First-principles data

Crystal	Space group	measured	Method	Polycrystalline longitudinal elastic wave velocity v_l [km s⁻¹]	Transverse sound velocity v_t of the polycrystalline aggregate [km s⁻¹]	θ_D from the mean sound velocity [K]
galena (PbS)	Fm-3m	longitudinal speed of sound = 3.649 km/s (295 K, Voigt-Reuss-Hill average of measured elastic constants), transverse speed of sound = 1900 m/s (300 K, ultrasonic pulse-echo), Debye temperature = 228 K	DFT (PBE)	3.575	2.034	224.2
Al2InB3Sb5As	P1, #1	-	PET-OMat-S (machine-learned potential)	4.599	2.645	303.6
Mg2CdHg3S6	Cm	-	DFT (PBEsol)	3.860	1.740	201.8
Sn2SiGe3	Cm, #8	-	GFN1-xTB (tight binding)	4.459	2.235	250.8
YThNi4B4C2	Cmmm, #65	-	DFT (PBEsol)	6.225	3.088	465.1
InGa3Sb4	P-43m, #215	-	PET-OMAD-S (machine-learned potential)	3.805	2.116	225.8
AlIn3P2AsSb	Cm, #8	-	PET-OMAD-S (machine-learned potential)	4.349	2.316	257.3
cubic boron monoarsenide	F-43m, #216	Debye temperature = 800 K (zincblende)	DFT (PBEsol)	7.730	4.953	677.7
Ga6P5N	P31m	-	MACE-MPA-0 (machine-learned potential)	5.514	3.107	385.1
Ga3Al2InN6	P31m	-	SevenNet-l3i5 (machine-learned potential)	7.314	4.083	592.2
Sn2PbMg3Se6	C2/m, #12	-	DFT (PBE)	4.081	2.265	257.2
zinc-blende SiGe	F-43m	-	PET-MAD-S 1.6 (machine-learned potential)	6.012	3.484	414.5
NaCl-type sodium hydride	-	-	PBEsol+D3	5.840	3.746	517.5
zinc-blende cadmium(II) telluride	-	longitudinal speed of sound = 3.08 km/s, transverse speed of sound = 1.7 km/s (zincblende, 300 K), Debye temperature = 158 K (sphalerite, best fit to thermal property data)	DFT-LDA	3.318	1.580	164.8
InGa2Al3P5N	Cm, #8	-	PET-MAD-S 1.6 (machine-learned potential)	6.453	3.660	451.5
Ge3As4	P-43m, #215	-	DFT (r2SCAN)	4.423	2.592	299.4
PbSbAsO6	P312	-	DFT (PBE)	5.066	2.708	371.4
In5Ga3Al2Sb10	Pm, #6	-	PET-OMAD-S (machine-learned potential)	3.715	2.056	215.7
Mg2Hg2Se3S	Fmm2, #42	-	DFT (PBEsol)	3.555	1.625	182.8
Cd2MgZnS3Te	Pm, #6	-	DFT (PBEsol)	4.233	2.011	230.6
Al4PN3	P-43m, #215	-	DFT (PBE)	9.301	5.288	744.9
In2Ga6P6SbAs	P1, #1	-	MACE-MPA-0 (machine-learned potential)	5.078	2.789	322.5
Ga6Al5InAs3Sb9	Cm, #8	-	PET-OMat-S (machine-learned potential)	4.266	2.468	265.8
zinc-blende ZnTe	-	longitudinal speed of sound = 3.8 km/s (298 K), Debye temperature = 220 K (from elastic constants, from measured elastic constants)	PBEsol+D3(BJ)-ATM	3.852	2.035	225.8
In3GaSb2P2	Cmm2, #35	-	DFT (r2SCAN)	4.290	2.387	258.6
diamond-cubic germanium	-	longitudinal speed of sound = 5.18 km/s (293 K), transverse speed of sound = 3.2 km/s (cubic), Debye temperature = 360 K (diamond, mean value)	Tersoff (force field)	5.359	3.296	382.9
CsK3Se6	Cm, #8	-	DFT (PBE)	2.503	1.414	144.3
In5GaAl2P6As2	Cm	-	SevenNet-l3i5 (machine-learned potential)	4.917	2.810	318.4
CoTi	Pm-3m, #221	Debye temperature = 400 K (from elastic constants, quoted from Siethoff)	PET-OMat-S (machine-learned potential)	5.849	3.046	428.8
GaAl2AsSb2	Imm2, #44	-	DFT (PBEsol)	4.703	2.657	293.6
zinc-blende mercury(II) telluride	-	longitudinal speed of sound = 2.76 km/s (298 K), Debye temperature = 147.5 K	PET-OMat-S (machine-learned potential)	2.840	1.547	154.1
InGa2P2As	Imm2, #44	-	DFT (PBEsol)	5.165	2.918	341.9